We ran HSE06 on the Ir-Rh-Al compound Ir₂RhAl₄ (R3̄m) and found that its volume per atom is 14.6 Å³/atom. When cesium lithium chloride (CsLi₂Cl₃) (P4̄m2) is calculated with AM05, the volume per atom is 26.1 Å³/atom. When Al₂Ga₂In₂N₅Sb (C2) is calculated with PET-MAD-S 1.6 (machine-learned potential), the volume per atom is 14.6 Å³/atom. We ran rVV10 on C₂₈H₁₄Cl₂N₄ (P1̄) (+0.75% equibiaxial strain in (001)) and found that its volume per atom is 10.7 Å³/atom. In the lab, unstrained C28H14Cl2N4 (P-1) shows a volume of 11.19 Å³/atom (274 K, diffraction). We ran PBEsol on ordered Ba₀.₅Ca₀.₅IrO₄ (C2) and found that its volume per atom is 15.3 Å³/atom. When hafnium nitride (HfN) (P6̄2m) is calculated with AM05, the volume per atom is 12.5 Å³/atom. As measured, HfN (Fm-3m) has a volume of 11.53 Å³/atom (diffraction). We ran revTPSS on NNiSSc (P4/mmm) and found that its volume per atom is 12.9 Å³/atom. When ordered HfSe₀.₅Te₀.₂₅S₁.₂₅ (Cm) is calculated with rVV10, the volume per atom is 25.0 Å³/atom. We ran PET-OMat-S (machine-learned potential) on Hf2In2C (R-3m) (+1.5% biaxial strain in the (0001) plane) and found that its volume per atom is 20.2 Å³/atom. We ran PBEsol on TaNbSi3C5 (P3m1) (+1% uniaxial strain along [1-100]) and found that its volume per atom is 11.9 Å³/atom. When M'-LuTaO4 (P2/c) (-2% biaxial strain in the (100) plane) is calculated with PET-MAD-S 1.6 (machine-learned potential), the volume per atom is 11.5 Å³/atom. In experiments on unstrained LuTaO4 (P2/c), the volume is 11.92 Å³/atom (diffraction). We ran OFR2 on SrSn2Se3 (Immm) and found that its volume per atom is 27.8 Å³/atom.